Simulation summary

Pb2TeSeO6 [Pm] (-2% uniaxial strain along [010]) was studied in PBE0@PBE, where its calculated bandgap equals 4.3 eV.
Cd3Se2Te [P3m1] was studied in HSE06, where its calculated bandgap equals 0.7 eV.
Within PBE0@PBE, the cadmium mercury sulfide CdHgS₂ [#156] is found to have a calculated bandgap of 1.7 eV.
Fe2PtPd [P4/mmm] (spins alternating (001) planes) was studied in PBEsol, where its calculated bandgap equals 0.0 eV.
Within HSE06@PBE, the yttrium indium oxide YIn₃O₆ [#146] is found to have a calculated bandgap of 3.5 eV.
Within HSE06, Lu1 O7 Sc1 Si2 [#5] is found to have a calculated bandgap of 6.7 eV.
Within SCAN, Cd4 S2 Te3 Zn1 [#160] is found to have a calculated bandgap of 0.4 eV.
Mo1 S2 Se2 W1 [#187] ((0001) in-plane biaxial strain of -1.2%) was studied in HSE06@PBE, where its calculated bandgap equals 1.4 eV. Measurements on Mo1 S2 Se2 W1 (alloy, P63/mmc) find an optical gap of 1.74 eV (nanostructure, UV-Vis absorbance).
the scandium lead niobium oxide ScPb₂NbO₆ [#25] (uniaxial strain ∥ [010]: -0.8%) was studied in HSE03, where its calculated bandgap equals 3.2 eV. Experiment gives unstrained ScPb2NbO6 (alloy, Pm-3m) a band gap of 3.2 eV (optical absorption edge).
Within HSEsol, the sodium lithium bromide Na₄LiBr₅ [#139] (uniaxial strain ∥ [001]: +1%) is found to have a calculated bandgap of 5.1 eV.
Within PBE0, the lanthanum scandium aluminum oxide LaScAl₂O₆ [#123] is found to have a calculated bandgap of 4.1 eV.
Within LDA+U, O6 Si2 Ti1 [#5] is found to have a calculated bandgap of 4.4 eV.
the tungsten aluminum boride WAl₂B₂ [#44] was studied in HSE06 (remark: doubtful: the k-points may have missed a band edge, or a crossing of bands), where its calculated bandgap equals 0.4 eV.
Cu2GaInO4 [P-3m1] was studied in HSE06+D3(BJ)-ATM, where its calculated bandgap equals 1.8 eV.
Within GW (G₀W₀@PBE), wurtzite AlN [P63mc] (-4.5% uniaxial strain along [11-20], other dimensions held) is found to have a calculated bandgap of 6.1 eV. When unstrained AlN (adamantine, P63mc) is measured, the band gap is 6.2 eV (300 K).
Within PBE, MnFe2CoPt2 [P2/m] is found to have a calculated bandgap of 0.0 eV.
Within GW (G₀W₀@PBE), rhombohedral GeTe is found to have a calculated bandgap of 0.8 eV. In experiments on GeTe (R3m), the optical gap is 0.8 eV (crystalline, approximate absorption edge, probably Burstein-shifted above the true gap).
Within r2SCAN+D3(BJ), B2 N1 P1 [#187] (pressurized to 1 GPa) is found to have a calculated bandgap of 0.6 eV.
Within HSE06@PBE, the tungsten molybdenum oxide WMoO₆ [#25] ((001) in-plane biaxial strain of -2.4%) is found to have a calculated bandgap of 1.8 eV.
O8 Si3 Ti1 [#65] was studied in HSEsol, where its calculated bandgap equals 3.5 eV.
Within r2SCAN+rVV10, hcp Cu [P63/mmc] (+0.8% biaxial strain in the (0001) plane) is found to have a calculated bandgap of 0.0 eV. Measurements on unstrained Cu (Fm-3m) find a band gap of 0 eV (a metal, no gap).
Within HSE06@PBE, the gallium antimonide GaSb (uniaxial strain ∥ [001]: -2.4%) is found to have a calculated bandgap of 0.9 eV. In the lab, unstrained GaSb (zincblende, F-43m) shows a band gap of 0.7 eV (300 K).
GaAl3N4 [Pm] (Pm order with 42% unlike pairs) was studied in HSE06@PBE, where its calculated bandgap equals 4.9 eV. When Al0.75Ga0.25N (alloy, wurtzite, P63mc) is measured, the band gap is 5.25 eV (film, 300 K, deep-UV photoluminescence).
KRbGe2O3 [R-3m] (on the lattice of KRbSn2O3) was studied in HSE06@PBE, where its calculated bandgap equals 2.0 eV.